| crystal | symmetry | system | expt. | theory | remark | result |
|---|---|---|---|---|---|---|
| Ti<sub>2</sub>SiGe<sub>3</sub>(1 0 0) | #5 | thickness t = 6.5 Å | - | PBE | - | E<sub>vac</sub> − E<sub>F</sub> 4.24 eV |
| Sn<sub>6</sub>CuAu<sub>2</sub>Ag<sub>3</sub> | #148 | - | - | PBEsol | - | ΔE<sub>f</sub> -0.09 eV atom⁻¹ |
| TiHfGe<sub>2</sub>(0 1 0) | #38 | thickness t = 5.8 Å | - | PBE | - | E<sub>vac</sub> − E<sub>F</sub> 4.04 eV |
| RuNiSi | P-62m | (10-10) surface, 5.8 Å film | - | r2SCAN | - | E<sub>vac</sub> − E<sub>F</sub> 5.03 eV |
| PbSi<sub>2</sub>C<sub>3</sub> | #44 | substitutional gallium on the silicon site, 1 of 10 replaced | - | r2SCAN | doubtful: the moment doesn't fit the electron count, so bands are partly filled on this k-mesh | net magnetic moment of the simulation cell (spin only) 0.772 μB; largest local spin magnetic moment μ<sub>spin</sub> 0.099 μB |
| BiSb<sub>3</sub>(11-20) | #160 | thickness t = 8.8 Å | - | PBE+D3 | - | ionization energy 4.10 eV |
| Ni<sub>2</sub>GeSi | #11 | - | - | SevenNet-0 (machine-learned potential) | - | G<sub>H</sub> 34.59 GPa; modulus of elasticity (Hill average) 96.22 GPa |
| CaCl<sub>2</sub>(1 1 0) | #225 | thickness t = 11.7 Å | - | r2SCAN+D3(BJ) | - | ionization energy 6.47 eV |
| orthorhombic Ta<sub>3</sub>N<sub>5</sub>(0 0 1) | - | thickness t = 5.2 Å | Ta3N5 (orthorhombic, Cmcm): ionisation energy 6.2 eV (nanostructure, UPS) | r2SCAN | - | ionization energy 5.44 eV |
| Nb<sub>3</sub>TaAsP<sub>3</sub> | #25 | neutral missing niobium atom (next to 6 P), 32-atom supercell | - | PBEsol | - | electronic density of states near the Fermi level (within about 0.4 eV) 0.416 states/eV per atom |
| Al<sub>2</sub>AsSb(1 0 0) | #115 | thickness t = 19.1 Å | - | HSEsol | - | calculated band gap E<sub>g</sub> 1.25 eV |
| As<sub>2</sub>S<sub>3</sub> | #2 | 2D sheet, 1-layer | - | LDA | - | ionization energy 5.52 eV |